{"compound": "cubic BaSrZnGe", "space_group": "F-43m, cubic", "method": "r2SCAN meta-GGA", "mass per unit volume [g cm⁻³]": 4.88, "signed distance to the hull of all other phases (positive above) [meV atom⁻¹]": 128, "cohesive energy [eV atom⁻¹]": 2.73, "DOS(EF) [per eV per atom]": 0.06}
{"compound": "rhombohedral In4Ta4MoSe10", "space_group": "R3m, rhombohedral", "method": "rev-vdW-DF2", "mass per unit volume [g cm⁻³]": 7.77, "signed distance to the hull of all other phases (positive above) [meV atom⁻¹]": 11, "DOS(EF) [per eV per atom]": 0.38}
{"compound": "tetragonal Sr2TiWN4", "space_group": "P4mm, tetragonal", "method": "r2SCAN meta-GGA", "magnetic moment per atom [μB/atom]": 0.00}
{"compound": "trigonal Mg2Sn(CN2)N2", "space_group": "P-3m1, trigonal", "method": "r2SCAN meta-GGA", "ε∞": 4.75, "lowest optical phonon frequency at Γ [cm^-1]": 112, "max. Gamma-point phonon frequency (incl. LO/TO splitting) [cm^-1]": 2298}
{"compound": "triclinic Cs4BiSb3", "space_group": "P-1, triclinic", "method": "r2SCAN meta-GGA", "cell volume per atom [A^3/atom]": 48.8}
{"compound": "NiGe2SiO7", "space_group": "P1", "system": "temperature: 300", "method": "Boltzmann equation in r²SCAN+U", "average phonon linewidth-to-frequency ratio at 300 K from the Boltzmann transport equation with r2SCAN+U [%]": 1.18, "coherence fraction κC/κL at 300 K (r2SCAN+U, BTE) [%]": 2.03}
{"compound": "monoclinic Fe2VO5", "space_group": "C2/c, monoclinic", "method": "r²SCAN+U", "bulk modulus K [GPa]": 207}
{"compound": "trigonal Hf2O", "space_group": "P-31m, trigonal", "method": "r2SCAN meta-GGA", "phonon-limited resistivity at 300 K along the most conductive direction (r2SCAN) [μΩ-cm]": 21.67, "resistivity anisotropy ρ_max/ρ_min (r2SCAN)": 2.36, "r2SCAN electron-phonon resistivity at 77 K in the Ziman approximation [μΩ-cm]": 5.55, "r2SCAN relative temperature coefficient of the electron-phonon resistivity, d(ln ρ)/dT, at 300 K [% per K]": 0.372, "Drude relaxation time at 300 K (r2SCAN) [fs]": 19.9, "r2SCAN plasma frequency [eV]": 2.65}
{"compound": "NH4AlGeO4", "space_group": "Cc", "method": "HSE06 hybrid DFT", "calculated band gap Eg [eV]": 5.79}
{"compound": "rhombohedral BaPbHf2B4O12", "space_group": "R-3, rhombohedral", "system": "temperature: 300", "method": "Boltzmann equation in PET-MAD, on a structure that the potential relaxed and DFT didn't", "average κL at 300 K (MLIP, BTE) [W/(m K)]": 1.65, "largest eigenvalue of the κl tensor at 300 K (MLIP + BTE) [W/(m K)]": 1.87, "smallest eigenvalue of κ_lat (ML potential, phonon BTE, T = 300 K) [W/(m K)]": 1.19, "κL,max/κL,min at 300 K (MLIP, BTE)": 1.57, "average isotopically pure lattice thermal conductivity at 300 K (BTE, machine-learning potential) [W/(m K)]": 1.66, "mean frequency-normalised phonon linewidth at 300 K from MLIP-based Boltzmann transport [%]": 4.46}
{"compound": "rhombohedral Ge3Si3BAs", "space_group": "R3m, rhombohedral", "system": "temperature: 300", "method": "Boltzmann equation in PET-MAD, on a structure that the potential relaxed and DFT didn't", "wave-like tunneling fraction of κL at 300 K from the Boltzmann transport equation with a machine learning potential [%]": 0.29, "Γ_4ph/Γ_total of heat-carrying modes (300 K, BTE, ML potential) [%]": 4.5, "Λ50 at 300 K (phonon BTE, MLIP) [nm]": 443.3, "aa component of the lattice thermal conductivity tensor at 300 K (phonon Boltzmann equation, ML interatomic potential) [W/(m K)]": 45.14, "lattice thermal conductivity along the b axis at 300 K from the Boltzmann transport equation with a machine-learning potential [W/(m K)]": 45.14, "lattice contribution to the c-axis thermal conductivity at 300 K from Boltzmann transport theory with a machine learning potential (MLP) [W/(m K)]": 47.06}
{"compound": "hexagonal Sc4Be3Si5", "space_group": "P-6m2, hexagonal", "system": "spin-orbit: if heavy", "method": "r2SCAN meta-GGA", "r2SCAN resistivity of a square wire of width 8 nm at 300 K, including any spin-orbit correction [μΩ-cm]": 34.3}
{"compound": "cubic Fe3Ge4Sb3 (1 1 1)", "space_group": "Im-3m, cubic", "method": "r2SCAN meta-GGA", "surface energy per unit area [J m-2]": 0.67}
{"compound": "monoclinic HgAl2BiSbTe", "space_group": "Cm, monoclinic", "method": "r²SCANh", "cell volume per atom [A^3/atom]": 32.3}
{"compound": "SrMo6S8", "space_group": "R-3", "method": "r2SCAN meta-GGA", "E_f [eV atom⁻¹]": -1.05}
{"compound": "monoclinic KGeNbO5 (1 0 0)", "space_group": "P2_1/c, monoclinic", "method": "r2SCAN meta-GGA", "ionisation energy [eV]": 7.76}
{"compound": "VS", "space_group": "P63/mmc", "method": "r²SCAN+rVV10", "cell volume per atom [A^3/atom]": 15.5, "observed": "volume 14.21 Å³/atom (diffraction)"}
{"compound": "tetragonal LiMn4Ge3Te8", "space_group": "P4mm, tetragonal", "method": "r2SCAN meta-GGA", "E_f [eV atom⁻¹]": -0.39}
{"compound": "hexagonal InBi", "space_group": "P-6m2, hexagonal", "method": "DFT (PBEsol)", "shear modulus G [GPa]": 8, "Young's modulus of elasticity [GPa]": 21}
{"compound": "rhombohedral GeSiAs", "space_group": "R-3m, rhombohedral", "system": "temperature: 300", "method": "Boltzmann equation in r²SCAN+D4", "average lattice thermal conductivity at 300 K from the Boltzmann transport equation with r2SCAN [W/(m K)]": 38.03, "vdW-corrected r2SCAN phonon thermal conductivity κph in the direction of poorest heat conduction at 300 K [W/(m K)]": 3.07, "κL anisotropy (max/min) at 300 K from the r²SCAN phonon BTE": 18.09, "mean phonon Γ/ω (r2SCAN+vdW, 300 K) [%]": 0.4, "fractional contribution of intermode tunnelling to κph at T = 300 K from the phonon Boltzmann equation in r2SCAN [%]": 0.26}
{"compound": "rhombohedral TlAgBi2SnSe3S2", "space_group": "R3m, rhombohedral", "method": "r²SCAN+rVV10", "bulk modulus K [GPa]": 53}
{"compound": "NaLiBeF4", "space_group": "Pnma", "system": "(010) surface", "method": "r2SCAN meta-GGA", "ionisation energy [eV]": 7.06}
{"compound": "orthorhombic AlV3O6F2", "space_group": "Pmm2, orthorhombic", "method": "HSE06 hybrid DFT", "calculated band gap Eg [eV]": 2.14}
{"compound": "TlBiS4", "space_group": "Ibca", "method": "r²SCAN+rVV10", "mass per unit volume [g cm⁻³]": 6.16, "signed distance to the hull of all other phases (positive above) [meV atom⁻¹]": 41, "cohesive energy [eV atom⁻¹]": 3.14}